Task: estimate the PBE+D4 result for ordered LuSb₀.₇₅P₀.₂₅ (Pm3̄m).
Answer: theoretical energy gap 0.00 eV

Task: estimate the PBE0 result for barium telluride (BaTe₂) (I4/mcm).
Answer: theoretical energy gap 1.58 eV

Task: estimate the DFT-PBEsol result for the Ag-Sn compound AgSn (Pmmn).
Answer: theoretical energy gap 0.00 eV

Q: What does r²SCAN+rVV10 give for the Pt-Al compound Pt₂Al (P3̄m1) (on the lattice of Ni2Al)?
A: The theoretical energy gap is 0.00 eV.

Task: estimate the HSE06@PBE result for barium strontium hafnium oxide (BaSrHf₂O₆) (P4/mmm) (-1.5% biaxial strain in the (110) plane).
Answer: theoretical energy gap 5.37 eV

Task: estimate the DFT-PBE result for the Co-Ni-Cu-Al compound Co₂Ni₂Cu₄Al₇ (P3m1).
Answer: theoretical energy gap 0.00 eV

Task: estimate the HSE06@PBE result for Cs₂Tl₂BrCl₅ (I4mm).
Answer: theoretical energy gap 1.26 eV

Task: estimate the LDA (VWN) result for KNbH3 (Pm-3m).
Answer: theoretical energy gap 0.00 eV

Task: estimate the DFT-r2SCAN result for a freestanding sheet of HfSnS₂Se₂ (+3% uniaxial strain in its plane, at right angles to a shortest lattice vector).
Answer: theoretical energy gap 0.00 eV

Experiment gives Sn3SSe5 (alloy, P-3m1) an optical gap of 1.41 eV (300 K, piezoreflectance).
Q: What does rev-vdW-DF2 give for Sn₃SSe₅ (P3m1)?
A: The theoretical energy gap is 0.38 eV.

In experiments on ZrSiO4 (phase not stated), the band gap is 6.5 eV (approximate).
Task: estimate the DFT-HSE06 result for ZrSiO₄ (Cmmm).
Answer: theoretical energy gap 3.08 eV

Task: estimate the HSE06@PBE result for cesium gold selenide (Cs₃AuSe) (P6₃/mmc) (on the lattice of Cs3AuS).
Answer: theoretical energy gap 2.35 eV

Q: What does HSEsol give for scandium gallium aluminum oxide (ScGa₂AlO₆) (Cm) (+4.5% biaxial strain in the (001) plane)?
A: The theoretical energy gap is 4.49 eV.

Q: What does DFT (LDA) give for TaHfS₃Te (P3m1) (at 0.5 GPa)?
A: The theoretical energy gap is 0.00 eV.

In the lab, unstrained ZnTe (sphalerite, F-43m) shows a band gap of 2.25 eV (at Γ).
Q: What does GW (G0W0 from PBE) give for cubic ZnTe (+2% biaxial strain in the (111) plane, other dimensions held)?
A: The theoretical energy gap is 1.65 eV.

Task: estimate the GLLB-SC result for ZnAl₂O₄ spinel (Fd3̄m) (-1.6% uniaxial strain along [001]).
Answer: theoretical energy gap 6.49 eV